DFT results

formula, symmetry, system, theory, remark, result, observed
intermetallic BaCoIn3, "Pm-3m, cubic", -, SOGGA, -, B0 66 GPa, -
GaIn2SbTe6, "Pm, monoclinic", -, r²SCAN+rVV10, -, density of states within about 0.2 eV of the Fermi energy 0.211 states/eV per atom, -
magnesium hexafluorotitanate, "R-3, rhombohedral", -, HSE06 hybrid DFT, doubtful, average volume per atom 14.3 Å3/atom, -
Mg4GeTe3S2, "Cm, monoclinic", -, DFT (PBEsol), -, effective mass of electrons 0.32 m0, -
ordered ZnSe0.4Te0.6, "I-4m2, tetragonal", -, HSE06 hybrid DFT, -, computed electronic band gap 1.99 eV, -
SiO2, P6322, "+2.4% uniaxial strain along [0001], other dimensions held", r2SCAN meta-GGA, without LO-TO splitting, highest-frequency Γ mode without LO–TO splitting 1206 cm⁻¹, unstrained SiO2 (P42/mnm): highest zone-centre phonon = 966.2 cm⁻¹ (Raman)
ordered Hf0.5Zr0.5O2, "Pmmn, orthorhombic", 2/2 superlattice, r2SCAN meta-GGA, -, average volume per atom 11.2 Å3/atom, -
TiGeS2Se2, "P-3m1, trigonal", -, rVV10, -, density ρ 4.364 g/cm^3; mean distance to the closest neighbouring atom 2.532 angstrom; length of lattice vector a 3.560 angstrom; lattice parameter c 11.88 angstrom; Ti-site bond length averaged over the 6 nearest neighbours 2.475 angstrom, -